Calculated properties

Compound	Space group	experiment	Method	Volume [Å³ per atom]
Ta2MnB2	P4/mbm	-	r2SCAN meta-GGA	11.2
CaMg4Te5	P6_3/mmc	-	r²SCAN+rVV10	27.1
CaZnSiP2Te	R3m	-	r2SCAN meta-GGA	22.7
Li6MnO4	P4_2/nmc	-	HSE06 hybrid DFT	9.1
ZrNbMoS5	Cm	-	r²SCAN+rVV10	18.7
AgZnBSe3	Cc	-	r²SCAN+rVV10	20.2
LiCuS	F-43m	-	r²SCAN+rVV10	13.9
WCuSi2	P4/mmm	-	r2SCAN meta-GGA	13.2
RbAgSnBi2	Pnma	-	r2SCAN meta-GGA	37.2
LaMnFeCrN4	P3_2	-	r2SCAN meta-GGA	12.8
Al2GeSb2	P-42m	-	r²SCAN+rVV10	27.9
Tl2WSe4	C2	-	r2SCAN meta-GGA	28.7
TaNbSb2	C2/m	-	r²SCAN+rVV10	21.6
La2NiO4	I4/mmm	volume = 13.52 Å³/atom (diffraction)	r2SCAN meta-GGA	13.4
IrZn2Sb	Cmc21	-	r²SCAN+rVV10	17.1
YMoAlC	C2/c	-	r2SCAN meta-GGA	16.2
Co2CuAl3	P-3m1	-	r2SCAN meta-GGA	12.0
Ba2LaSnTe2	P-3m1	-	r2SCAN meta-GGA	40.9
half-Heusler MnNiSb	-	volume = 17.35 Å³/atom (diffraction)	r2SCAN meta-GGA	17.0
CaMg3Zn2Bi4	C2/m	-	r²SCAN+rVV10	27.4
monoclinic BiMnO3	C2/c	-	r²SCAN+U	12.3
GaHfF7	P21/c	-	r²SCAN+rVV10	11.9
Mo4Si	P-4m2	-	r2SCAN meta-GGA	14.8
Ta6GeBi	I4/mmm	-	r2SCAN meta-GGA	19.7